First-principles data

CoNiCuSn2 (P3m1), +2% biaxial strain in the (11-20) plane / DFT (PBEsol) (remark: without LO-TO splitting) / highest Γ-point phonon frequency: 269 cm^-1
AuIrV$_{4}$ (P4/mmm) / PET-OMat-S (machine-learned potential) (remark: without LO-TO splitting) / highest Γ-point phonon frequency: 287 cm^-1
TiHfW2N4 (Pmm2) / DFT (r2SCAN) / cell volume per atom: 10.4 Å^3/atom
orthorhombic Cu2GeSe3 (Imm2), +0.5% biaxial strain in the (010) plane / PET-OMat-S (machine-learned potential) / cell volume per atom: 22.4 Å^3/atom; vs lab value: unstrained Cu2GeSe3 (Cc): volume 21.48 Å³/atom (293 K, diffraction)
LaN$_{2}$Ti (P4/mmm), on the lattice of LaMoN2 / r²SCAN+SOC / mean density of states in a window of roughly ±0.2 eV centred on E$_{F}$: 0.370 states/eV per atom / Fermi-surface average of v$_{F}$: 3.331 10⁵ m/s
Ba$_{2}$LaO$_{6}$Zr (C2/m), at 12 GPa / DFT (r2SCAN) / a: 10.36 angstrom / unit cell dimension b: 5.941 angstrom / lattice constant c: 6.125 angstrom / crystallographic density D$_{x}$: 6.493 g/cm^3 / mean nearest-neighbour distance: 2.184 angstrom / minimum first-shell distance around Zr: 2.056 angstrom
Ti6PdCd (Pm-3) / PET-MAD-S 1.6 (machine-learned potential) / bulk modulus B: 114 GPa
HfSnO4 (C2/c), -0.75% biaxial strain in the (100) plane / DD-r²SCANH / calculated smallest valence-to-conduction band gap at the same k-point: 6.080 eV
Sc3Ga4Si2 (P-62m) / hybrid DFT (HSE06) / ΔE$_{f}$: -0.55 eV atom⁻¹
LuO$_{3}$ (Cmcm) / DFT (r2SCAN) (remark: without LO-TO splitting) / highest Γ-point phonon frequency: 1188 cm^-1
B$_{6}$Hf$_{2}$Sc (P6/mmm) / WC / mean density of states in a window of roughly ±0.2 eV centred on E$_{F}$: 0.163 states/eV per atom
Ba2Pt3 (P-3m1) / DFT-LDA / mean density of states in a window of roughly ±0.4 eV centred on E$_{F}$: 0.724 states/eV per atom
ordered GaP$_{0.2}$Sb$_{0.8}$ (Imm2) / DFT (PBEsol) / cell volume per atom: 26.6 Å^3/atom
ordered InTe$_{0.25}$S$_{0.75}$ (Pm) / DFT (r2SCAN) / cell volume per atom: 27.3 Å^3/atom
RhS$_{2}$Te (C2/m) / HISS (remark: without LO-TO splitting) / highest Γ-point phonon frequency: 386 cm^-1
Ba$_{3}$S$_{6}$Ti$_{2}$ (I4/mmm), +0.5% biaxial strain in the (001) plane / DFT (PBEsol) / relative change in the (001) interplanar spacing: -0.300 %
Ag$_{2}$CaCu$_{4}$ (I4/mmm) / PET-OMAD-S (machine-learned potential) / elastic constant C$_{11}$: 144.5 GPa / elastic constant C$_{12}$: 77.19 GPa / elastic constant C$_{13}$: 56.50 GPa / elastic constant C$_{33}$: 179.0 GPa / elastic constant C$_{44}$: -15.17 GPa
AgRh$_{3}$ (Cmmm) / hybrid DFT (HSE06) (remark: doubtful: it includes the strain energy of another functional's geometry) / ΔE$_{f}$: 0.27 eV atom⁻¹
Ag$_{2}$GeMgSe$_{2}$Te$_{2}$ (C2) / hybrid DFT (HSE06) / effective mass of electrons: 0.13 mₑ
AsGa$_{6}$P$_{2}$Sb$_{3}$ (C2/m) / PBEsol+D3(BJ) / mean density of states in a window of roughly ±0.4 eV centred on E$_{F}$: 0.435 states/eV per atom
AsS$_{3}$Sc (R3c) / PET-OMat-S (machine-learned potential) / bulk modulus B: 22 GPa
ordered In$_{0.25}$Ga$_{0.25}$Al$_{0.5}$P (Amm2), +1% biaxial strain in the (001) plane / GFN1-xTB (tight binding) / cell volume per atom: 22.9 Å^3/atom
Heusler Co$_{2}$GaHf / revTPSS / mean density of states in a window of roughly ±0.2 eV centred on E$_{F}$: 0.351 states/eV per atom / Fermi-surface average of v$_{F}$: 4.002 10⁵ m/s / spin polarisation near the Fermi level: 91.52 % / maximum atom-resolved spin moment: 0.613 Bohr magnetons
AgZnZr (P-6m2) / DFT (r2SCAN) / ρλ along the c-axis: 6.061 10⁻¹⁶ Ω m²